Within r²SCAN, Cr2FeS4 (Fd-3m) (uniaxially strained by +0.5% along [001]) is found to have a net magnetization of 0.29 μB per atom. As measured, unstrained Cr2FeS4 (spinel, Fd-3m) has a saturation moment per atom of 0.214 μB.
Within LAK, CrRaF6 (R-3m) is found to have a net magnetization of 0.25 μB per atom.
CoPt4Ni3 (I4/mmm) (at 3 GPa) was studied in optPBE-vdW, where its net magnetization equals 0.65 μB per atom.
Zn6CoLa (P4/mmm) was studied in PBEsol (remark: not the ground state; doubtful), where its net magnetization equals 0.11 μB per atom.
Within PBEsol+SOC, CrAs2 (Pnnm) (remark: not the ground state) is found to have a net magnetization of 0.73 μB per atom.
Pb4VTaNb2Sb4 (I4mm) was studied in PBEsol, where its net magnetization equals 0.11 μB per atom.
Within LDA, Co5IrMo2 (Amm2) is found to have a net magnetization of 0.00 μB per atom.
Mn3VSe6 (R-3) was studied in OFR2, where its net magnetization equals 1.40 μB per atom.
CoV (Pm-3m) (+1% uniaxial strain along [110], other dimensions held) was studied in LDA, where its net magnetization equals 0.82 μB per atom.
PuK2Cl6 (C2/m) was studied in HSE06, where its net magnetization equals 0.44 μB per atom.
NiRu4Nb3 (I4/mmm) was studied in PBEsol, where its net magnetization equals 0.04 μB per atom.
IrNa2F6 (P-31m) (at a pressure of 15 GPa) was studied in PBEsol, where its net magnetization equals 0.11 μB per atom.
Within PBEsol, Ca2Cu2CoO2S2 (I4/mmm) (on the lattice of Sr2Cu2CoO2S2) is found to have a net magnetization of 0.20 μB per atom.
Within optPBE-vdW, ZrRuFeSn (F-43m) (on the lattice of ZrRuFeGe) is found to have a net magnetization of 0.00 μB per atom.
Within HISS, Hf2CuCo3 (P63/mmc) is found to have a net magnetization of 0.50 μB per atom.
Within PBEsol, PdPt6Fe (Pmm2) is found to have a net magnetization of 0.57 μB per atom.
Within r²SCAN, GaCoRuTa (P-43m) is found to have a net magnetization of 0.25 μB per atom.
NiCu2Pt5 (R-3m) was studied in PBEsol, where its net magnetization equals 0.11 μB per atom.
NbCrPt6 (P4/mmm) was studied in PBEsol, where its net magnetization equals 0.43 μB per atom.
CaTiF5 (Immm) was studied in PBEsol (remark: not the ground state; doubtful: it relaxed to a cell whose proportions differ from the given one's by over 8%), where its net magnetization equals 0.00 μB per atom.
Within rMS-RPBEl, PdCo2Pt (P3m1) is found to have a net magnetization of 1.09 μB per atom.
Within LDA, hcp Ni (P63/mmc) (+3% uniaxial strain along [0001]) is found to have a net magnetization of 0.59 μB per atom. Experimentally, unstrained Ni (Fm-3m) has a saturation moment per atom of 0.616 μB (near 0 K).
Rh4Cr (I4/m) (biaxially strained by -3% in the (001) plane) was studied in r²SCAN, where its net magnetization equals 0.35 μB per atom.
Within BEEF-vdW, Ni4Pd3Mn (Immm) (using the MnPd3Cu4 cell parameters) is found to have a net magnetization of 0.96 μB per atom.
BiUTe (P4/nmm) (biaxially strained by +1% in the (001) plane) was studied in mBEEF, where its net magnetization equals 0.93 μB per atom. As measured, unstrained BiUTe (P4/nmm) has a saturation moment per atom of 0.7333 μB (single crystal, along c, 2 K, VSM magnetisation against field).
NiCo2Mn (I-4m2) was studied in HSE06, where its net magnetization equals 2.04 μB per atom.
Within TM, AgCo3Ru (R3m) (at a pressure of 4 GPa) is found to have a net magnetization of 1.12 μB per atom.
Within r2SCAN+D4, O (P42/mnm) is found to have a net magnetization of 1.00 μB per atom.
Within HSE06, Ti2ZrMoS8 (P2/m) (-0.75% uniaxial strain along [100]) is found to have a net magnetization of 0.17 μB per atom.
Within SOGGA, ZnPt2Fe (P4/mmm) (biaxially strained by -1.2% in the (001) plane) is found to have a net magnetization of 0.85 μB per atom.
FeCo4Cu3 (Pmmm) (+2% biaxial strain in the (100) plane) was studied in r2SCAN-L, where its net magnetization equals 1.20 μB per atom.
Within r²SCAN, Al3Co4Ge (Pmmm) is found to have a net magnetization of 0.23 μB per atom.